Computed values

Cu6PtNi (P4/mmm) was studied in PBE+rVV10L, where its energy of formation equals -0.1 eV per atom.

Within GGA-PBEsol, cubic PtIn4 intermetallic (#229) (remark: doubtful) is found to have a volume of 25 Å³ per atom.

Within GGA-PBEsol, trigonal sodium aluminum molybdate (#164) (at 1.5 GPa) is found to have a lattice constant a of 5.529 Å, a lattice constant c of 6.158 Å, a density of 3.767 g/cm³, a mean distance to the nearest neighbour of 1.825 Å and a mean distance from the Na site to its 6 nearest neighbours of 2.464 Å. As measured, NaAlMo2O8 (monoclinic, C2/c) at ambient pressure has a density of 3.638 g/cm³ (theoretical density from crystal structure).

monoclinic Ni4SiGe3 (#6) was studied in revPBE (remark: doubtful: it includes the strain energy of another functional's geometry), where its energy of formation equals -0.3 eV per atom.

Within GGA-PBE, Cd2BeSSe2 (I-4m2) is found to have a calculated smallest direct gap of 1.182 eV.

A sheet of niobium ditelluride (-1.2% biaxial strain in its plane) was studied in PBEsol+SOC, where its density of states within about 0.2 eV of the Fermi level equals 1.120 states/eV per atom.

orthorhombic RuMoSr2Ba2O8 (#38) (+2% biaxial strain in the (001) plane) was studied in GGA-PBE, where its energy relative to the unstrained cell equals 9.695 meV/atom and its mean in-plane stress, positive in tension equals 4.975 GPa.

Within GGA-PBEsol, tetragonal GaAlBi2 intermetallic (#115) is found to have a volume of 32 Å³ per atom.

alpha-cristobalite silica was studied in rigid-ion Morse (force field), where its volume equals 13 Å³ per atom. When it is measured, the volume is 14.27 Å³/atom (296 K, diffraction).

Within GGA-PBEsol, beta-Si3N4 (P63/m) (-0.8% biaxial strain in the (11-20) plane) is found to have an energy relative to the unstrained cell of 1.962 meV/atom and a mean in-plane stress, positive in tension of -3.833 GPa.

Mg2ZnO3 (P4/mmm) was studied in rev-vdW-DF2 (remark: doubtful: the gap is so narrow that the bands may be crossed or inverted), where its calculated smallest direct gap equals 1.353 eV.

Within GGA-PBE, orthorhombic RuZrSrBaO6 (#47) (remark: doubtful) is found to have a volume of 14 Å³ per atom.